## MgPtIn4 (I4/mcm, No. 140), Ni at the Pt position (NiPt), 1 of 4 replaced
DFT-HSE06 results
remark: doubtful: it includes the strain energy of another functional's geometry
substitution energy E_sub: 1.59 eV

## Pd2Se3 (R-3c, No. 167), (0001) surface plane, t_film = 8.2 Å
OFR2 results
workfunction: 5.19 eV

## SnGe11 (P-4m2, No. 115)
DFT-HSE06 results
calculated largest energy gap near the Fermi level: 0.460 eV
calculated ε(lowest unoccupied) − ε(highest occupied): 0.460 eV

## MgCoNi2N (P4/mmm, No. 123)
DFT-PBEsol results
volume: 10.6 Å^3/atom

## Mg3RhCu2In3, thin (10-10)-oriented layer, thickness ≈ 13 Å, indices referred to the ordered cell, Cd substituted for the outermost In
AM05 results
DOS within ~0.2 eV of EF: 0.426 states/eV per atom

## La6Au3Cd2Cu10Sn9 (C2, No. 5), intermediate pair configuration
DFT-r2SCAN results
remark: doubtful
energy change ΔE on forming the pair from isolated defects: -0.057 eV

## Mg2AgInS4 (Cm, No. 8), (010) surface plane, t_film = 6.1 Å
r2SCAN+D4 results
calculated band-gap energy: 1.35 eV

## TiNb2Cu (P4mm, No. 99), neutral Ti-on-Nb antisite defect (TiNb) (next to 2 Cu, 8 Nb and 4 Ti), 32 atoms per supercell
r2SCAN+SOC results
DOS within ~0.4 eV of EF: 1.019 states/eV per atom

## Ti3AuAl2 (P4/mmm, No. 123), (110) surface plane, t_film = 4.0 Å
vdW-DF3-opt1 results
workfunction: 4.22 eV

## zinc-blende BP (F-43m, No. 216)
optB88-vdW results
volume: 11.7 Å^3/atom
observed: volume 11.68 Å³/atom (diffraction)

## RbKLi2Se2 (P4mm, No. 99), Bi at the Se position (BiSe) (site 2 of 2), 1 of 8 replaced
HSE12 results
cell spin magnetic moment: 1 μB
maximum atom-resolved spin moment: 0.409 μB

## FePd2Cu, thin (100)-oriented layer, t_film ≈ 8 Å, surface ∥ parent {110}_tet, Ni replacing the outermost Cu
DFT-r2SCAN results
DOS within ~0.2 eV of EF: 0.703 states/eV per atom
spin polarisation in the vicinity of the Fermi level: -60.43 %
maximum atom-resolved spin moment: 3.562 μB

## Ba4Ag3Ga (Pmm2, No. 25), neutral Ba-site vacancy (VBa) (next to 6 Ag and 1 Ga), 32 atoms per supercell
MS-B86bl results
DOS within ~0.4 eV of EF: 0.767 states/eV per atom

## In3Se (R-3m), (11-20) surface, 9.8 Å film
DFT (LDA) results
workfunction: 4.22 eV

## CaAg2S2 (P-3m1, No. 164)
HISS results
calculated minimum direct energy gap: 2.353 eV

## Ti4AlSnC2 (P-6m2, No. 187), neutral Ti-on-Sn antisite defect (TiSn), 32-atom host supercell, chemical potentials taken from the elemental phases
MS2 results
remark: doubtful: it includes the strain energy of another functional's geometry
formation energy E_f: 1.28 eV

## TaAu (P4/mmm)
MACE-MPA-0 (machine-learned potential) results
formation energy: -0.03 eV per atom

## BaSr4Ca (P4/mmm), (110) surface, 6.7 Å film
DFT-r2SCAN results
remark: doubtful: the cells may differ in a second way, such as a distortion that only some of them made, so their differences needn't come from the stated change
surface energy γ: 0.37 J m⁻²

## Ba2UCoO6 (Fm-3m, No. 225)
DFT-HSE06 results
remark: doubtful
calculated band-gap energy: 0.00 eV

## UBC (Cmcm, No. 63), neutral B-site vacancy (VB), 24 atoms per supercell
DFT-PBEsol results
DOS within ~0.4 eV of EF: 1.310 states/eV per atom

## Hf6MnZn5 (Immm, No. 71)
DFT-HSE06 results
remark: doubtful: it includes the strain energy of another functional's geometry
formation energy: -0.08 eV per atom

## InS (Pnnm, No. 58)
DFT-HSE06 results
calculated largest energy gap near the Fermi level: 2.206 eV
calculated ε(lowest unoccupied) − ε(highest occupied): 2.206 eV
observed: band gap 1.9 eV (single crystal, 300 K, optical measurements)

## beta-Cr2N, (10-10) surface plane, t_film = 8.2 Å
HSE12s results
remark: doubtful: it includes the strain energy of another functional's geometry
surface energy γ: 2.54 J m⁻²

## Ag3Cu (P4/nmm, No. 129), neutral Cu self-interstitial (Cu_i), 32 atoms per supercell
r2SCAN+SOC results
DOS within ~0.4 eV of EF: 0.267 states/eV per atom

## Ta5VPt2 (P-4m2, No. 115)
DFT-r2SCAN results
DOS within ~0.4 eV of EF: 0.840 states/eV per atom
spin polarisation in the vicinity of the Fermi level: 11.74 %
maximum atom-resolved spin moment: 1.220 μB

## ordered Sn0.2Ge0.4Si0.4 (C2/m, No. 12), (100) surface plane, d_slab = 10.1 Å, hydrogen termination
DFT-PBEsol results
surface formation energy with respect to the bulk and H2 molecules: 0.345 J m⁻²

## BaNi3Ge2 (P6_3/mmc, No. 194), neutral Ge-on-Ni antisite defect (GeNi) (12-fold site), 36 atoms per supercell
DFT-PBEsol results
DOS within ~0.4 eV of EF: 0.621 states/eV per atom

## Co2NiAg (P4mm, No. 99), (110) surface plane, t_film = 7.3 Å
GAM results
workfunction: 4.33 eV

## CaCu2Al2 (I4/mmm), Ga substituting for Al, 1 in 10
r2SCAN+D3(BJ) results
substitution energy E_sub: -0.08 eV

## ScInMnMoO6 (R3, No. 146)
DFT-PBEsol results
index of refraction at 589 nm: 2.415
index of refraction at 193 nm: 2.115
absorption index k at 193 nm: 1.358

## LuScCl4Br2 (C2)
TASK results
reciprocal of the direction-averaged inverse hole effective mass: 1.248 mₑ

## In3Al2As4Sb (Imm2, No. 44), (010) surface plane, t_film = 4.3 Å
DFT-HSE06 results
valence band maximum below the vacuum level: 5.15 eV